HSE06 run on indium sulfide (In₆S₇) in P2₁/m, (001) plane strained biaxially by +1.5% finished: computed minimum vertical band gap = 0.929 eV; vs lab value: unstrained In6S7 (P21/m): band gap = 0.64 eV (single crystal, electrical conductivity and Hall coefficient against temperature)
HSE06 run on barium aluminum gallium oxide (Ba₂Al₃GaO₈) in P3 finished: computed minimum vertical band gap = 5.578 eV
HSE06+D3 run on GeBr4 in I-42m, at 4.5 GPa finished: computed minimum vertical band gap = 3.887 eV
PBEsol run on MgAgAs-type TiPtGe finished: computed minimum vertical band gap = 1.805 eV
HSE06 run on HgWF6 in R-3m finished: computed minimum vertical band gap = 1.658 eV
HSE06@PBE run on Tl2SnCl6 in Fm-3m, -0.75% biaxial strain in the (001) plane finished: computed minimum vertical band gap = 3.595 eV
HSE06 run on Cd₃ZnSSe₃ in P3m1, uniaxially strained by -0.75% along [11̄00] finished: computed minimum vertical band gap = 1.542 eV, strain-induced change in total energy = 0.289 meV per atom, applied uniaxial stress (σ > 0 for tension) = -0.357 GPa
HISS run on LiIrGe₂O₆ in R3 finished: computed minimum vertical band gap = 3.353 eV